Simulation summary

HSE12 gives Mg$_5$OSe$_4$ [Immm, #71] a computed E$_g$^dir of 2.628 eV and a directional harmonic mean hole mass ⟨1/m$_h$*⟩⁻¹ of 0.463 m₀. rev-vdW-DF2 predicts that Pb$_5$Se$_2$I$_6$ [C2/m, #12] (in the unit cell of Pb$_5$S$_2$I$_6$) has a computed E$_g$^dir of 1.527 eV. HSE06+D3(BJ) gives SnTiS$_2$Se$_2$ [P$\bar{3}$m1, #164] a computed E$_g$^dir of 0.986 eV. GW (G0W0 from r2SCAN) predicts that Ca$_3$P$_2$ [P6$_3$/mmc, #194] has a computed E$_g$^dir of 2.944 eV and a median optical transition energy E$_{med}$ of 5.584 eV. evGW0@r2SCAN gives ZnAg$_2$SiSSe$_3$ [Cm, #8] a computed E$_g$^dir of 1.922 eV. HSE06+D3(BJ) gives AsSeCl [P21/m] a computed E$_g$^dir of 1.677 eV and a median optical transition energy E$_{med}$ of 4.849 eV. HSE predicts that Pb4MgS3Se2 [I4mm] (+1.5% shear strain between [100] and [001]) (remark: doubtful: the cells may differ in a second way, such as a distortion that only some of them made, so their differences needn't come from the stated change) has a computed E$_g$^dir of 1.169 eV, an E$_{strained}$ − E$_{unstrained}$ of -1.214 meV/atom and a σ$_{shear}$ of 0.006 GPa. HSE06+D3 gives C$_2$H$_4$N$_2$Se$_2$ [P2$_1$/c, #14] (under an applied pressure of 0.5 GPa) a computed E$_g$^dir of 2.741 eV and a directional harmonic mean hole mass ⟨1/m$_h$*⟩⁻¹ of 1.259 m₀. GW (G0W0 from r2SCAN) gives rock-salt YN [Fm$\bar{3}$m, #225] (under biaxial strain of -1.5% in the (111) plane) a computed E$_g$^dir of 1.137 eV. In experiments on unstrained YN (Fm-3m), the smallest direct gap is 1.45 eV (powder, optical absorption edge). DFT-LDA predicts that Zn$_3$CdO$_4$ [P$\bar{4}$m2, #115] has a computed E$_g$^dir of 0.250 eV. When Zn3CdO4 (alloy, P63mc) is measured, the band gap is 2.46 eV (film, near-band-edge luminescence). r2SCAN+D3(BJ) gives CH$_7$N$_7$O$_4$ [Pc, #7] (under biaxial strain of -2% in the (001) plane) a computed E$_g$^dir of 2.553 eV. HSE predicts that Sn$_2$HgCdAg$_4$S$_4$Se$_4$ [P1, #1] (under an applied pressure of 1 GPa) has a computed E$_g$^dir of 0.912 eV.